We ran rev-vdW-DF2 on C10H6Te2 (P-1) and found that its computed smallest direct gap is 2.144 eV.
We ran HSE06 on La1 Li2 Na1 P2 (P-3m1) and found that its computed smallest direct gap is 1.764 eV.
When Hg3 S1 Te3 Zn1 (R3m) is calculated with PET-OMat-S (machine-learned potential), the volume is 32.5 Å³ per atom.
When Nb3 P4 (Immm) is calculated with r2SCAN, the volume is 15.5 Å³ per atom.
When Al1 Co1 Mn2 (F-43m) (-0.75% biaxial strain in the (110) plane) is calculated with HSE06, the net moment is 2.02 μB per atom. In the lab, unstrained Al1 Co1 Mn2 (inverse Heusler, F-43m) shows a saturation moment per atom of 0.487 μB (arc-melted).
We ran Stillinger-Weber (force field) on Cd2 Hg1 S3 (P3m1) and found that its shear modulus (Hill average) is 35.15 GPa, its Young's modulus (Hill average) is 89.02 GPa, its elastic constant C11 is 113.6 GPa, its elastic constant C12 is 39.59 GPa, its elastic constant C13 is 36.76 GPa and its elastic constant C33 is 117.9 GPa.
When Ag1 F4 Y1 (P4/mmm) (on the lattice of AgSbF4) is calculated with HSE06 (remark: doubtful), the hole mass (harmonic mean over directions) is 6.989 m_e.
We ran PBEsol on Cr1 N4 Ti2 Zr1 (R3m) and found that its net moment is 0.25 μB per atom.
We ran MACE-MPA-0 (machine-learned potential) on Mo2 Pt1 Se8 V1 (P2/m) (remark: doubtful: it includes the strain energy of another functional's geometry) and found that its energy of formation is -0.40 eV per atom.
We ran PBEsol on Hf3 S4 Te4 V1 (P3m1) and found that its net moment is 0.10 μB per atom.
We ran SCAN on Nb8 Ru1 (I4/mmm) and found that its computed band gap is 0.00 eV.
When CsInVCl6 (P312) (spins up-down-up-down) is calculated with HSE06, the computed band gap is 2.45 eV.
When Te (P3121) is calculated with r²SCAN+D3(BJ), the volume is 34.1 Å³ per atom. When it is measured, the volume is 33.94 Å³/atom (diffraction).
When S2 Se4 Sn2 Ta1 (P3m1) is calculated with SCAN, the density of states within about 0.2 eV of the Fermi level is 0.267 states/eV per atom.
When KAlSe2 (I4/mcm) is calculated with PBEsol+D3(BJ), the mean electron mass is 0.37 electron masses.
We ran PBEsol on Cr1 N5 V1 W3 (R3m) (at 4.5 GPa) (remark: not the ground state) and found that its change in volume is -1.228 %.